DFT results

r²SCAN+SOC run on LaLuSbTe in R3m finished: theoretical band gap = 0.00 eV
PBEsol run on orthorhombic TaNiCo2Cu2 in Imm2 finished: energy of mixing from TaNiCu4 and TaNiCo4 in the F-43m structure = 46.89 meV/atom, Poisson's ratio (Hill average) = 0.310, longitudinal speed of sound in a polycrystal = 5.569 km/s, transverse speed of sound in a polycrystal = 2.921 km/s, elastic Debye temperature = 427.7 K
PBEsol on HSE06 bands + SOC run on hexagonal CsIrS2 in P63/mmc finished: electron mobility at 300 K (mean over directions) = 109.3 cm²/(V s), electron mobility at 300 K (in the basal plane) = 134.5 cm²/(V s), electron mobility at 300 K (along c) = 58.84 cm²/(V s), hole mobility at 300 K (mean over directions) = 18.26 cm²/(V s), hole mobility at 300 K (in the basal plane) = 24.49 cm²/(V s), hole mobility at 300 K (along c) = 5.787 cm²/(V s)
optB86b-vdW run on rhombohedral Sb2S2Se in R-3m finished: electron effective mass = 0.17 electron masses
HSEsol run on monoclinic NaHSe in C2 finished: theoretical smallest direct gap = 3.611 eV
PBEsol run on NaTlTeSe4 in Cm finished: elastic Debye temperature = 140.5 K
AM05 run on body-centered cubic Mo, uniaxially strained by -1.5% along [001] finished: resistivity times mean free path, ρλ (in the basal plane) = 5.819 10⁻¹⁶ Ω m², resistivity times mean free path, ρλ (along c) = 5.666 10⁻¹⁶ Ω m², energy relative to the unstrained cell = 5.143 meV/atom, uniaxial stress, positive in tension = -6.886 GPa
HSE06 run on orthorhombic LuAlO3 in Imma finished: theoretical smallest direct gap = 6.266 eV
HSE06 run on monoclinic CuNiGe3O8 in Cm, biaxially strained by -0.75% in the (100) plane finished: lowest optical phonon at the zone centre (negative if imaginary) = 158.6 cm⁻¹
LDA (VWN) run on tetragonal InO in I4/mmm, biaxially strained by +1% in the (001) plane finished: theoretical band gap = 0.26 eV
r2SCAN run on orthorhombic TaPd2 in Immm, biaxially strained by -0.75% in the (100) plane finished: volume = 15.5 Å³ per atom; vs experiment: unstrained TaPd2 (Immm): volume = 15.36 Å³/atom (diffraction)
r2SCAN run on tetragonal Ti3Ir2Pt in P4/mmm, biaxially strained by +2.4% in the (001) plane finished: density of states within about 0.2 eV of the Fermi level = 1.035 states/eV per atom, energy relative to the unstrained cell = 15.83 meV/atom, mean in-plane stress, positive in tension = 5.251 GPa
r2SCAN run on orthorhombic Nb5Ni in Cmmm, under 20 GPa finished: lowest optical phonon at the zone centre (negative if imaginary) = 117.3 cm⁻¹
r2SCAN run on monoclinic KRbIn2As2O in Cm, +2.25% shear deformation between [010] and [100] finished: lowest optical phonon at the zone centre (negative if imaginary) = 65.96 cm⁻¹
r2SCAN run on tetragonal PtCu2Al in P4/mmm, fixed NiCu2Al cell finished: mean distance to the nearest neighbour = 2.501 Å, mean distance from the Pt site to its 12 nearest neighbours = 2.545 Å
PBEsol run on Mo3Pb in Pm-3n finished: volume = 16.8 Å³ per atom
r²SCAN+SOC run on LaTlSe2 in R-3m finished: hole mass (harmonic mean over directions) = 0.325 m_e
SevenNet-l3i5 (machine-learned potential) run on tetragonal Ba2ZrS2Te2 in I4/mmm finished: shear modulus (Hill average) = 16.96 GPa, Young's modulus (Hill average) = 44.85 GPa, elastic constant C11 = 88.99 GPa, elastic constant C12 = 35.13 GPa, elastic constant C13 = 20.20 GPa, elastic constant C33 = 60.53 GPa
PBEsol run on B2 TiCo, +2.25% shear deformation between [001] and [110] finished: density of states within about 0.2 eV of the Fermi level = 1.060 states/eV per atom, mean Fermi velocity = 3.187 10⁵ m/s, spin polarisation near the Fermi level = 18.82 %, largest spin moment on one atom = 0.822 μB, energy relative to the unstrained cell = 1.426 meV/atom, shear stress = 1.568 GPa
PBEsol run on tetragonal ScSnTe in P4/nmm, under 1 GPa finished: lowest optical phonon at the zone centre (negative if imaginary) = 43.32 cm⁻¹
LDA run on Ca6ZrSe8 in Fm-3m, -0.75% biaxial strain in the (001) plane finished: theoretical smallest direct gap = 1.529 eV
LDA run on Sr5S4Se in C2/m (remark: doubtful: it includes the strain energy of another functional's geometry) finished: formation energy = -2.27 eV per atom
HSE06 run on PdCuGa2 in Fm-3m finished: theoretical band gap = 0.00 eV
PBEsol run on tetragonal Co2AgSi2 in P4/mbm finished: bulk modulus = 206 GPa